Computed values

rVV10 gives selenium-site arsenic in ordered Hf0.5Zr0.5SSe (P-3m1) (1/8 substitution) (remark: doubtful: it includes the strain energy of another functional's geometry) a ΔE_sub of 1.96 eV. r2SCAN gives the (11-20) surface of BaNa2S2 (P-3m1) (13.6 Å film) a surface formation energy of 0.58 J/m². PBEsol predicts that a neutral native hydrogen interstitial in delta-HAlO2 (Pmn2_1) (32-site supercell) has a maximum host-atom displacement of 0.113 Å. r2SCAN gives the neutral nitrogen vacancy (site 2 of 2) in ordered Sc0.5Al0.5N (Pna2_1) (32-site supercell) an average outward displacement of the defect's nearest neighbors of 0.006 Å and a maximum host-atom displacement of 0.117 Å. HSE06 predicts that the rubidium zinc nickel chloride Rb2ZnNiCl6 (P-3) has a calculated widest band gap in the vicinity of the Fermi level of 3.691 eV, a calculated energy of the lowest unoccupied state relative to the highest occupied state of 3.691 eV and a max. atomic spin moment ms of 1.608 Bohr magnetons. PBE+D3(BJ) gives BiSbS2Br2 (Pmn21) a volume per atom of 26.4 Å^3/atom. As measured, bulk GaP0.6As0.4 (alloy, F-43m) has a band gap of 2.1 eV (300 K). r2SCAN predicts that the (11-20) face of ordered GaP0.6As0.4 (R3m) (5.9 Å thick film) has a calculated bandgap energy of 0.62 eV. PBE gives the neutral arsenic vacancy (next to 3 Al and 1 Ga) in Al2GaPAs2 (P3m1) ((0001) biaxial strain ε = +1.5% (indexed on the ordered crystal's axes), 24 atoms per cell) (remark: doubtful: the moment doesn't fit the electron count, so bands are partly filled on this k-mesh) a calculated widest band gap in the vicinity of the Fermi level of 0.434 eV and a calculated energy of the lowest unoccupied state relative to the highest occupied state of 0.000 eV. PBEsol predicts that the (11-20) surface of BeGePAs (R3m) (7.5 Å film) has an average nearest-neighbor distance of 2.219 Å, a vertical distance between the film's topmost and bottommost nuclei of 6.330 Å and a separation of the closest pair of atoms of 2.156 Å. PBE gives ordered MgTe0.25Se0.75 (R3m) a volume per atom of 28.7 Å^3/atom. LDA gives the (10-10) face of 2H-SiC (21.4 Å thick hydrogen-passivated film) an E_vac − E_VBM of 5.07 eV. WC predicts that tellurium-site arsenic in a sheet of HfSeTe (doped with 14.3% arsenic) has a density of electronic states g(E) within roughly 0.4 eV on either side of the Fermi level of 0.185 states/eV per atom. PBE gives the (11-20) face of ordered Cd0.5Hg0.5Se0.5Te0.5 (R3m) (8.9 Å thick film) a CBM depth below vacuum of 4.39 eV. r2SCAN gives the (100) face of yttrium titanium silicide YTiSi (P4/nmm) (4.0 Å thick film) (remark: doubtful: it includes the strain energy of another functional's geometry) a surface formation energy of 1.54 J/m². PBEsol predicts that ordered Ge0.5Sn0.5O2 (Cmmm) has a calculated bandgap energy of 0.56 eV. PBE predicts that aluminum-site cadmium (next to 1 Al and 3 S) in a sheet of ordered AlSe0.5S0.5 (doped with 12.5% cadmium) (remark: doubtful: the moment doesn't fit the electron count, so bands are partly filled on this k-mesh) has a cell spin magnetic moment of 0.875 Bohr magnetons and a max. atomic spin moment ms of 0.071 Bohr magnetons.